ferberite (iron(II) tungstate) / r2SCANh / calculated energy band gap 1.60 eV
ZnGd<sub>2</sub>BaO<sub>5</sub> (space group Pnma) / PBE+D3 / formation energy per atom -2.90 eV per atom
CuFeSe2 (space group P-42m) / PBE+D3 (remark: D3 may have made this false) / calculated energy band gap 0.26 eV
NiLuC<sub>2</sub> (space group Amm2) / revPBE+D3 / formation energy per atom -0.33 eV per atom
rhombohedral gallium trifluoride / r²SCAN / average volume per atom 11.6 Å3/atom; vs measured: volume 11.77 Å³/atom (293 K, diffraction)
AlB2-type vanadium diboride (space group P6/mmm) / MS2 / average volume per atom 7.7 Å3/atom; vs measured: volume 7.93 Å³/atom (295 K, diffraction)
manganese germanium diphosphide (space group I-42d) / GGA-PBEsol / formation energy per atom -0.02 eV per atom
FeK<sub>2</sub>Ge<sub>3</sub>Se<sub>8</sub> (space group P2<sub>1</sub>) / BLYP (remark: it relaxed far from the starting structure) / average volume per atom 34.8 Å3/atom; vs measured: volume 28.22 Å³/atom (153 K, diffraction)
lacunar spinel Nb<sub>4</sub>GaS<sub>8</sub> / rVV10 / cell parameter a 10.114 Å; vs measured: a = 9.985 Å (293 K, diffraction)
spinel Sc<sub>2</sub>CdS<sub>4</sub> / LAK / average volume per atom 23.0 Å3/atom
ErPdBi (space group F-43m) / LAK / c<sub>33</sub> 117 GPa / c<sub>44</sub> 40.5 GPa / c<sub>66</sub> 40.5 GPa
boron carbide (space group Cm), at the r2SCAN geometry / G0W0@r2SCAN / calculated minimum vertical gap between the valence and conduction bands 4.41 eV; vs measured: B4C (R-3m): band gap 2.09 eV (boron carbide, exact stoichiometry not stated; later revised value)
orthorhombic NGO / GGA-PBEsol / P-wave velocity 6.20 km/s / speed of sound (shear) 3.30 km/s / θ<sub>D</sub> 485 K; vs measured: Debye temperature 514.2 K (77 K, from elastic constants, ultrasonic elastic constants)
terbium tetraboride (space group P4/mbm) / SCAN / cell parameter a 7.078 Å / c lattice constant 4.014 Å; vs measured: a = 7.118, c = 4.029 Å (tetragonal)
Bi<sub>4</sub>Pd<sub>3</sub>Ce<sub>3</sub> (space group I-43d) / PBE+D3 / magnetization M 0.00 Bohr magnetons per atom
Al<sub>2</sub>NiY (space group Cmcm) / r²SCAN / cell parameter a 4.031 Å / b-axis lattice constant 10.296 Å / c lattice constant 6.835 Å
Fe2P (space group P-62m) / RPBE / magnetization M 1.01 Bohr magnetons per atom; vs measured: saturation moment per atom 0.98 μB (hexagonal)
gamma′-trinickel aluminide / RPBE / bulk modulus B 168 GPa; vs measured: bulk modulus 174 GPa
B2 IrSc / AM05 / magnetization M 0.00 Bohr magnetons per atom
DyVO4 (space group I41/amd) / BEEF-vdW / c<sub>33</sub> 290 GPa / c<sub>44</sub> 44.9 GPa / c<sub>66</sub> 18.8 GPa; vs measured: C66 15 GPa (tetragonal I4_1/amd, 298 K, Brillouin scattering)
defect chalcopyrite mercury thiogallate / PBE+D3 / average volume per atom 22.4 Å3/atom; vs measured: volume 22.21 Å³/atom (diffraction)
InI (space group Cmcm) / PBE+D3 / cell parameter a 4.774 Å / b-axis lattice constant 12.630 Å / c lattice constant 4.756 Å; vs measured: a = 4.763, b = 12.781, c = 4.909 Å (diffraction, on the paper's own axes)
NiTiSb (space group F-43m) / BEEF-vdW / m<sub>spin</sub>(Ti) 0.00 Bohr magnetons
Au<sub>2</sub>Ti (space group I4/mmm) / SCAN (remark: in its own antiferromagnetic order) / magnetization M 0.00 Bohr magnetons per atom
vanadium(III) chloride (space group R-3) / HSE / calculated minimum vertical gap between the valence and conduction bands 2.56 eV; vs measured: VCl3 (R-3): band gap 2.08 eV (film, 1 layer, 4.3 K, scanning tunnelling spectroscopy)
InNaTe<sub>2</sub> (space group I4/mcm) / r²SCAN / calculated energy band gap 1.02 eV
alpha-phosphorus sesquisulfide / revPBE (remark: it relaxed far from the starting structure) / average volume per atom 59.6 Å3/atom; vs measured: volume 24.29 Å³/atom (diffraction)
L12 Rh<sub>3</sub>Ti / r²SCAN / crystal cohesive energy 5.92 eV per atom
foordite (tin niobate) / PBE+D3 / formation energy per atom -2.39 eV per atom
LuFe2O4 (space group R-3m) / LDA / P-wave velocity 5.78 km/s / speed of sound (shear) 2.75 km/s / θ<sub>D</sub> 409 K
NaCl-type sodium iodide / HSEsol / cell parameter a 6.403 Å; vs measured: a = 6.46 Å (rock-salt (B1), 298 K)
NaNO2 (space group Imm2) / vdW-DF3-opt2, Reuss's bound, as under hydrostatic pressure / bulk modulus B 28 GPa; vs measured: bulk modulus 21.9 GPa (single crystal, diamond-anvil single-crystal XRD)